Q: What does r²SCAN give for Zr₃La₆O₂ (I4/mmm) (remark: without LO-TO splitting)?
A: The highest optical phonon frequency at Γ is 354 1/cm.

Task: estimate the CHGNet 0.3.0 (machine-learned potential) result for L12 TiIr3 (Pm-3m).
Answer: volume per atom 14.6 A^3/atom
Experiment gives it a volume of 14.36 Å³/atom (diffraction).